Computed values

Measurements on YTaO4 (P2/c) find a Young's modulus of 182 GPa (film, nanoindentation). M'-YTaO4 [P2/c] was studied in PBEsol, where its hole effective mass m_h* harmonically averaged over directions equals 1.847 m_0, its Hill-averaged shear modulus G_H equals 74.37 GPa, its polycrystalline Young's modulus (Hill) equals 192.6 GPa, its Poisson's ratio (Voigt–Reuss–Hill average) equals 0.295 and its polycrystalline longitudinal elastic wave velocity v_l equals 5.788 km s⁻¹.
As measured, CdTe (F-43m) has a shear modulus of 14.2 GPa and a Young's modulus of 36.5 GPa. As measured, CdTe (zincblende, F-43m) has a hole mass of 0.66 m_e (77 K), a Poisson's ratio of 0.41 and a longitudinal speed of sound of 3.4 km/s (300 K). orthorhombic CdTe (cadmium telluride) [Cmc21] was studied in PBEsol, where its hole effective mass m_h* harmonically averaged over directions equals 0.164 m_0, its Hill-averaged shear modulus G_H equals 13.58 GPa, its polycrystalline Young's modulus (Hill) equals 36.73 GPa, its Γ-point frequency of the computational cell's topmost phonon branch equals 148.1 cm⁻¹, its Poisson's ratio (Voigt–Reuss–Hill average) equals 0.352 and its polycrystalline longitudinal elastic wave velocity v_l equals 3.199 km s⁻¹.
When ZnSe (F-43m) is measured, the hole mass is 0.6 m_e (zincblende, 300 K). zinc-blende ZnSe [F-43m] was studied in PW91, where its hole effective mass m_h* harmonically averaged over directions equals 0.217 m_0.
When unstrained GaP (F-43m) is measured, the hole mass is 0.5 m_e (298 K). zinc-blende GaP [F-43m] (+0.5% biaxial strain in the (001) plane) was studied in r²SCAN, where its hole effective mass m_h* harmonically averaged over directions equals 0.225 m_0, its E_strain equals 0.480 meV/atom and its mean in-plane stress σ_∥ (positive = tensile) equals 0.759 GPa.
zircon-type LuPO4 [I41/amd] was studied in WC, where its hole effective mass m_h* harmonically averaged over directions equals 2.774 m_0.
rhombohedral HfSiC2 [R3m] was studied in PBEsol (remark: doubtful), where its hole effective mass m_h* harmonically averaged over directions equals 1.215 m_0.
As measured, AlAs (F-43m) has a shear modulus of 44 GPa and a Young's modulus of 116 GPa. Within PBEsol, wurtzite AlAs [P63mc] is found to have a hole effective mass m_h* harmonically averaged over directions of 0.280 m_0, a Hill-averaged shear modulus G_H of 38.20 GPa, a polycrystalline Young's modulus (Hill) of 97.43 GPa, an elastic tensor component C11 of 128.5 GPa and an elastic tensor component C12 of 50.40 GPa.
Within PBEsol+D3, K3AuO [Pm-3m] (-0.5% biaxial strain in the (001) plane) (remark: doubtful) is found to have a hole effective mass m_h* harmonically averaged over directions of 1.797 m_0.
zinc-blende AlP [F-43m] (+1% biaxial strain in the (001) plane, other dimensions held) was studied in PBE+D3, where its hole effective mass m_h* harmonically averaged over directions equals 0.346 m_0, its E_strain equals 2.397 meV/atom and its mean in-plane stress σ_∥ (positive = tensile) equals 1.839 GPa.
Measurements on unstrained ZnTe (F-43m) find a hole mass of 0.68 m_e. Within LAK, ZnTe [F-43m] (-2.4% biaxial strain in the (001) plane) is found to have a hole effective mass m_h* harmonically averaged over directions of 0.237 m_0, an E_strain of 9.810 meV/atom and a mean in-plane stress σ_∥ (positive = tensile) of -1.732 GPa.
Within PBEsol, cristobalite-type BAsO4 [I-4] (at 6 GPa) (remark: doubtful) is found to have a hole effective mass m_h* harmonically averaged over directions of 2.837 m_0.
Within LDA, CaCN2 [R-3m] (on the lattice of CdCN2) is found to have a hole effective mass m_h* harmonically averaged over directions of 0.698 m_0.
Within r²SCAN, CaF2 [Fm-3m] is found to have a hole effective mass m_h* harmonically averaged over directions of 1.983 m_0.
rocksalt strontium selenide [Fm-3m] was studied in r2SCAN+D3(BJ), where its hole effective mass m_h* harmonically averaged over directions equals 0.467 m_0.
layered lithium cobalt oxide (under 5 GPa pressure) was studied in LDA (remark: doubtful), where its hole effective mass m_h* harmonically averaged over directions equals 3.601 m_0.
In experiments on unstrained CdS (phase not stated), the hole mass is 0.8 m_e (weighted average). zinc-blende CdS [F-43m] (-1.2% biaxial strain in the (001) plane) was studied in PBEsol+D3, where its hole effective mass m_h* harmonically averaged over directions equals 0.300 m_0, its E_strain equals 1.042 meV/atom and its mean in-plane stress σ_∥ (positive = tensile) equals -0.597 GPa.
antifluorite sodium oxide (-3% strain along [001], no Poisson relaxation) was studied in LAK (remark: doubtful), where its hole effective mass m_h* harmonically averaged over directions equals 1.721 m_0.
argutite (germanium dioxide) (under 6 GPa pressure) was studied in PBE, where its hole effective mass m_h* harmonically averaged over directions equals 1.306 m_0.
Li2GeN2 [I4/mmm] was studied in PBE, where its hole effective mass m_h* harmonically averaged over directions equals 1.137 m_0.
Within PBE, tetragonal AlB2N2P [I-4m2] (+2.4% biaxial strain in (001), no Poisson relaxation) is found to have a hole effective mass m_h* harmonically averaged over directions of 0.417 m_0, an E_strain of 15.27 meV/atom and a mean in-plane stress σ_∥ (positive = tensile) of 10.56 GPa.
Within r²SCAN, tetragonal HfSiS4 [I41/amd] is found to have a hole effective mass m_h* harmonically averaged over directions of 0.963 m_0.
trigonal AlCaSiH [P3m1] (-3% biaxial strain in (0001), no Poisson relaxation) was studied in revPBE+D3(BJ), where its hole effective mass m_h* harmonically averaged over directions equals 0.254 m_0, its E_strain equals 21.28 meV/atom and its mean in-plane stress σ_∥ (positive = tensile) equals -7.459 GPa.
InB3P4 [I-42m] was studied in LDA, where its hole effective mass m_h* harmonically averaged over directions equals 0.253 m_0, its Hill-averaged shear modulus G_H equals 98.54 GPa, its polycrystalline Young's modulus (Hill) equals 237.9 GPa, its elastic tensor component C11 equals 237.0 GPa and its elastic tensor component C12 equals 84.36 GPa.
Within LDA, CsCl-type CsI [Pm-3m] is found to have a hole effective mass m_h* harmonically averaged over directions of 0.756 m_0.
Within LDA, zincblende boron phosphide [F-43m] (+2.4% strain along [001], no Poisson relaxation) is found to have a hole effective mass m_h* harmonically averaged over directions of 0.278 m_0, an E_strain of 6.933 meV/atom and a tension-positive uniaxial stress of 8.391 GPa.
magnesium metasilicate ilmenite was studied in GLLB-SC, where its hole effective mass m_h* harmonically averaged over directions equals 2.590 m_0.
Within PBEsol, tetragonal K2PdBr4 (potassium tetrabromopalladate(II)) [P4/mmm] (under uniaxial strain of +2% in the [001] direction) (remark: doubtful) is found to have a hole effective mass m_h* harmonically averaged over directions of 3.451 m_0.
Within vdW-DF-C09, tetragonal AlGaP2 [P-4m2] is found to have a hole effective mass m_h* harmonically averaged over directions of 0.277 m_0.
2H-SnS2 [P-3m1] (-0.5% biaxial strain in the (0001) plane) was studied in PBE+D3 (remark: doubtful), where its hole effective mass m_h* harmonically averaged over directions equals 1.583 m_0.
trigonal AlYN2 [P3m1] was studied in PBEsol, where its hole effective mass m_h* harmonically averaged over directions equals 1.902 m_0, its Hill-averaged shear modulus G_H equals 42.51 GPa, its polycrystalline Young's modulus (Hill) equals 115.7 GPa, its elastic tensor component C11 equals 199.9 GPa and its elastic tensor component C12 equals 92.71 GPa.
Measurements on SiC (F-43m) find a hole mass of 0.45 m_e (3C). 3C-silicon carbide [F-43m] was studied in revPBE+D3, where its hole effective mass m_h* harmonically averaged over directions equals 0.502 m_0.
Within PBE, cubic Pb3BaSe4 [Pm-3m] is found to have a hole effective mass m_h* harmonically averaged over directions of 0.173 m_0, a Hill-averaged shear modulus G_H of 23.04 GPa, a polycrystalline Young's modulus (Hill) of 58.60 GPa, an energy of mixing ΔE_mix (reference states: BaSe and PbSe, both in space group Fm-3m) of 17.94 meV/atom, a Poisson's ratio (Voigt–Reuss–Hill average) of 0.272 and a polycrystalline longitudinal elastic wave velocity v_l of 3.241 km s⁻¹.